Benchmark for Ca2Ir2Si (C2/c)

Volume
- calculated, DFT (r2SCAN): 20.18 Å³/atom
- calculated, r2SCAN+rVV10: 19.97 Å³/atom
- calculated, DFT-PBE: 20.56 Å³/atom
- experiment: 20.21 Å³/atom (diffraction)